Simulation summary

Li2CoOSe [Pmc2_1]; r2SCAN meta-GGA; mass density: 4.52 g cm⁻³; cohesive energy: 3.96 eV atom⁻¹
Sc3Ni2Ge3 [Cmcm]; DFT (PBE); volume per atom: 16.7 A^3/atom
CaPtGa [Pnma]; DFT (PBE); mass density: 8.31 g cm⁻³; decomposition energy ΔE_d (compound minus competing phases): -28 meV atom⁻¹; cohesive energy: 4.27 eV atom⁻¹; total density of states (TDOS) at E_F: 0.59 per eV per atom
KCaZr2F11 [P-1]; r2SCAN meta-GGA; mass density: 3.14 g cm⁻³; cohesive energy: 5.58 eV atom⁻¹
Cs3RbAl4Cl16 [Pm]; r2SCAN meta-GGA; mass density: 2.49 g cm⁻³; decomposition energy ΔE_d (compound minus competing phases): 0 meV atom⁻¹; cohesive energy: 3.66 eV atom⁻¹
TlSn2IrS6 [P6_3/mcm]; DFT (PBE); mass density: 4.82 g cm⁻³; decomposition energy ΔE_d (compound minus competing phases): -100 meV atom⁻¹; cohesive energy: 3.91 eV atom⁻¹
Eu2BeSi3 [P6/mmm]; r2SCAN meta-GGA; elastic shear modulus: 62.9 GPa; modulus of elasticity: 146 GPa
Mn5O8 [F-43m]; DFT (PBE); magnetic moment: 0.38 μ_B/atom
LiTi2Cl6 [C2]; r²SCAN+U+rVV10; magnetic energy difference ΔE = E_other − E_FM (lowest-energy other order): -3 meV per magnetic atom
KInSe2 [I-42d]; r²SCANh; computed direct band gap: 2.41 eV; mass density: 3.97 g cm⁻³; decomposition energy ΔE_d (compound minus competing phases): 38 meV atom⁻¹ [experiment: KInSe2 (C2/c): optical gap 2.71 eV (at an unstated temperature, from a Tauc plot of absorption, on a film)]
Na2Be2GeSe [Pmma]; r²SCAN+rVV10; mass density: 3.14 g cm⁻³; cohesive energy: 3.17 eV atom⁻¹
Sm2MgGa2 [P4/mbm], interstitial H; DFT (PBE) (remark: 4f moments left out); binding energy E_b of one inserted H atom: 0.67 eV; partial atomic volume of a single added H atom: -2.9 Å^3; H-induced change in net cell magnetic moment (one atom added): 0.00 μ_B
NaTlCl2 [R-3m]; G0W0 with spin-orbit coupling; computed bandgap: 4.84 eV
Sr2RuTaO6 [C2/m]; r2SCAN meta-GGA; volume per atom: 12.6 A^3/atom
Rb2Te2 [Immm]; r²SCAN+rVV10; magnetic moment: 0.00 μ_B/atom
Na3Se [Pm-3m]; DFT (PBE); mass density: 2.44 g cm⁻³; decomposition energy ΔE_d (compound minus competing phases): 252 meV atom⁻¹; cohesive energy: 2.02 eV atom⁻¹; total density of states (TDOS) at E_F: 0.87 per eV per atom
CdBe4S5 [I-4]; DFT (PBE); formation enthalpy: -0.94 eV atom⁻¹
BaAg2P4 [I4/mmm]; r2SCAN meta-GGA; volume per atom: 22.3 A^3/atom
PbBiO2I [P4/mmm]; HSE06 hybrid DFT; formation enthalpy: -1.05 eV atom⁻¹
Co3FeSe4S4 [R3]; r2SCAN meta-GGA; max. atomic moment: 1.10 μ_B; spontaneous magnetization: 0.19 T; modulus of the electron spin polarization P(E_F): 100 %; magnetic energy difference ΔE = E_other − E_FM (lowest-energy other order): 78 meV per magnetic atom
Li3FeO4 [Cmmm]; r²SCAN+U; max. atomic moment: 2.53 μ_B; spontaneous magnetization: 0.00 T; modulus of the electron spin polarization P(E_F): 0.0 %; magnetic energy difference ΔE = E_other − E_FM (lowest-energy other order): -5.1 meV per magnetic atom
MgTi4N2 [R-3m]; r2SCAN meta-GGA; volume per atom: 13.6 A^3/atom
Lu2CuSe3Br [P3m1]; r²SCAN+rVV10; mass density: 7.02 g cm⁻³; decomposition energy ΔE_d (compound minus competing phases): 66 meV atom⁻¹; cohesive energy: 4.88 eV atom⁻¹
V3Sn [Pm-3n]; r2SCAN meta-GGA; bulk modulus: 117 GPa